Computed values

nickel palladium hydride Ni4Pd6H (space group Cmmm, No. 65)
functional: r2SCAN meta-GGA
formation energy from the elements: 0.02 eV/atom

barium chromium molybdenum telluride BaCrMoTe4 (space group P1, No. 1)
functional: r2SCAN meta-GGA
remark: the magnetic order is undecided
largest local moment: 3.17 μ_B
magnetic polarization J: 0.17 T
absolute spin polarisation at the Fermi level: 35 %
energy by which FM order is favored over the best competing order: 0.0 meV per magnetic atom

GeN (space group Pnnm, No. 58)
functional: r2SCAN meta-GGA
formation energy from the elements: -0.04 eV/atom

Cu9Mg8Fe3Sb4O27 (space group P-62m)
functional: r²SCAN+U
theoretical VBM–CBM gap: 0.75 eV

molybdenum oxide Mo3O5 (space group C2/c, No. 15)
functional: r²SCAN+U
remark: the magnetic order is undecided
largest local moment: 1.61 μ_B
magnetic polarization J: 0.00 T

Mn2F5 (space group C2/m)
functional: r²SCAN+U
mass density: 3.28 g cm⁻³
expt.: Mn2F5 (phase not stated): density 3.86 g/cm³ (powder, directly measured, not X-ray)

Y2NiSnSe6 (space group P21/c)
functional: r²SCAN+rVV10
formation energy from the elements: -1.21 eV/atom

strontium iridium oxide SrIr2O5 (space group Pmma, No. 51)
functional: r2SCAN meta-GGA
average volume per atom: 11.7 Å^3/atom

rubidium antimonide RbSb (space group P2_12_12_1, No. 19), (100) surface
functional: r²SCAN+rVV10
surface energy: 0.27 J/m^2

ThCu5Sb3 (space group P21/m)
functional: r²SCAN+rVV10
magnetic moment per atom: 0.00 μB/atom

Hf4Ir3Cu (space group Pm), (11-2) surface
functional: r2SCAN meta-GGA
surface energy: 1.89 J/m^2

zinc manganese tungsten sulfide Zn2MnWS6 (space group P1, No. 1)
functional: r²SCAN+rVV10
average volume per atom: 19.0 Å^3/atom

nickel aluminum silicide Ni6AlSi (space group P4/mmm, No. 123)
functional: r2SCAN meta-GGA
magnetic moment per atom: 0.15 μB/atom

scandium indium oxide ScIn5O4 (space group R-3m, No. 166)
functional: r2SCAN meta-GGA
average volume per atom: 17.6 Å^3/atom

La3NbS5 (space group Amm2)
functional: r²SCAN+rVV10
mass density: 5.42 g cm⁻³
energy above the convex hull of competing phases: 53 meV per atom
atomization energy per atom: 6.08 eV/atom
electronic DOS g(EF): 0.21 per eV per atom

Fe5Ta3O15 (space group C2/c)
functional: r2SCAN meta-GGA
mass density: 6.27 g cm⁻³
energy above the convex hull of competing phases: 120 meV per atom
atomization energy per atom: 6.11 eV/atom

EuTiCr3As5 (space group P63/mmc)
functional: r2SCAN meta-GGA
mass density: 6.50 g cm⁻³
energy above the convex hull of competing phases: 14 meV per atom
atomization energy per atom: 3.89 eV/atom
electronic DOS g(EF): 0.37 per eV per atom

Ta4Nb2MnFe6H3 (space group R32)
functional: r2SCAN meta-GGA
remark: the magnetic order is undecided
magnetic moment per atom: 0.13 μB/atom

1T-MoS2
functional: r²SCAN+rVV10
magnetic moment per atom: 0.00 μB/atom

ZrO(NO3)2 (space group Pnma, No. 62)
functional: r²SCAN+rVV10
formation energy from the elements: -1.29 eV/atom

Ca3N2 (space group R-3c)
functional: HSE06 hybrid DFT
theoretical VBM–CBM gap: 1.72 eV
expt.: Ca3N2 (α, anti-bixbyite, Ia-3): band gap 1.55 eV

ZrRh2Pt intermetallic (space group P4/mmm, No. 123)
functional: r2SCAN meta-GGA
shear modulus μ: 129 GPa
E: 327 GPa

FeRuPt2 intermetallic (space group I4/mmm, No. 139)
functional: r2SCAN meta-GGA
average volume per atom: 14.2 Å^3/atom

KMnMoO4F (space group C2/c, No. 15)
functional: r2SCAN meta-GGA
average volume per atom: 15.9 Å^3/atom

lanthanum zinc phosphide La4Zn5P (space group P2_1/m, No. 11)
functional: r2SCAN meta-GGA
magnetic moment per atom: 0.00 μB/atom

calcium cobalt iron nitride Ca2CoFe2N3 (space group C2/c, No. 15)
functional: r2SCAN meta-GGA
largest local moment: 2.33 μ_B
magnetic polarization J: 0.00 T

SrGa2BiAs (space group P21/m)
functional: r²SCAN+rVV10
formation energy from the elements: -0.58 eV/atom

gallium titanium nitride Ga2Ti5N3 (space group R-3m, No. 166)
functional: PBEsol+DMFT at 600 K with a fixed double counting
magnetic-ion share of the DMFT DOS at the gap edge where that share is smaller (0 if gapless or if a wide band sets the gap): 0.00 %

Cd2MnO4 (space group I4/mmm)
functional: r2SCAN meta-GGA
average volume per atom: 11.3 Å^3/atom

HfCuAsSe (space group P3m1)
functional: r2SCAN meta-GGA
average volume per atom: 20.1 Å^3/atom

LiBe2AlO4 (space group P3m1)
functional: r2SCAN meta-GGA
shear modulus μ: 138 GPa
E: 331 GPa

T′-phase La2CuO4
functional: r²SCAN+U
largest local moment: 0.56 μ_B
magnetic polarization J: 0.00 T
energy by which FM order is favored over the best competing order: -153 meV per magnetic atom
expt.: La2CuO4 (Cmce): ordered moment 0.6 μB (for Cu, neutron diffraction)